{"formula": "D022 Pd3Ta", "sg": "I4/mmm, tetragonal", "case": "under biaxial strain of +3% in the (001) plane, other dimensions fixed", "xc": "HSE", "calculated band gap Eg [eV]": 0.00}
{"formula": "CaKSb", "sg": "P63/mmc, hexagonal", "xc": "HSE", "calculated band gap Eg [eV]": 0.96}
{"formula": "zinc fluoride (ZnF2)", "sg": "P42/mnm, tetragonal", "case": "lattice parameters set to MgF2 values", "xc": "HSE06@PBE", "calculated band gap Eg [eV]": 6.22, "measured": "unstrained ZnF2 (P42/mnm): band gap 7.0 eV"}
{"formula": "SbAlO2S", "sg": "P4mm, tetragonal", "xc": "HISS", "calculated band gap Eg [eV]": 2.38}
{"formula": "BiGaO3", "sg": "Cm", "xc": "HSE", "calculated band gap Eg [eV]": 3.45}
{"formula": "As4O2Se3S", "sg": "P1", "xc": "HSE06+D3(BJ)", "calculated band gap Eg [eV]": 0.86}
{"formula": "PtRu2", "sg": "P-62m, hexagonal", "xc": "GGA-PBEsol", "calculated band gap Eg [eV]": 0.00}
{"formula": "Ga2AsSb", "sg": "Pmm2, orthorhombic", "xc": "HSE", "calculated band gap Eg [eV]": 0.54, "measured": "GaAs0.5Sb0.5 (alloy, F-43m): band gap 0.81 eV"}
{"formula": "Ti3STe5", "sg": "P3m1, trigonal", "case": "lattice parameters set to Hf3STe5 values", "xc": "rVV10", "calculated band gap Eg [eV]": 0.00}
{"formula": "Na4RaP2", "sg": "R-3m", "xc": "GGA-PBEsol", "calculated band gap Eg [eV]": 0.71}
{"formula": "white tin (tin)", "case": "+0.5% axial strain in the [001] direction", "xc": "LDA", "calculated band gap Eg [eV]": 0.00, "measured": "unstrained Sn (I41/amd): band gap 0 eV (a metal, no gap)"}
{"formula": "HgMgSe2", "sg": "P-4m2, tetragonal", "xc": "r²SCAN", "calculated band gap Eg [eV]": 1.02}
{"formula": "Li2TeIBr5", "sg": "Cm, monoclinic", "case": "+2% axial strain in the [100] direction", "xc": "ωB97X", "calculated band gap Eg [eV]": 6.64}
{"formula": "CoIr3Sb4Te4", "sg": "R3", "case": "+2.4% biaxial strain in the (0001) plane, other dimensions held", "xc": "HSE03", "calculated band gap Eg [eV]": 0.97}
{"formula": "magnesium nitride (Mg3N2)", "sg": "R-3c, rhombohedral", "case": "external pressure of 8 GPa", "xc": "DD-RSH-CAM", "calculated band gap Eg [eV]": 2.95, "measured": "Mg3N2 (Ia-3) at ambient pressure: band gap 2.8 eV"}
{"formula": "Mn2MoO6", "sg": "P-31m, trigonal", "xc": "PBEsol+SOC", "remark": "doubtful", "calculated band gap Eg [eV]": 0.00}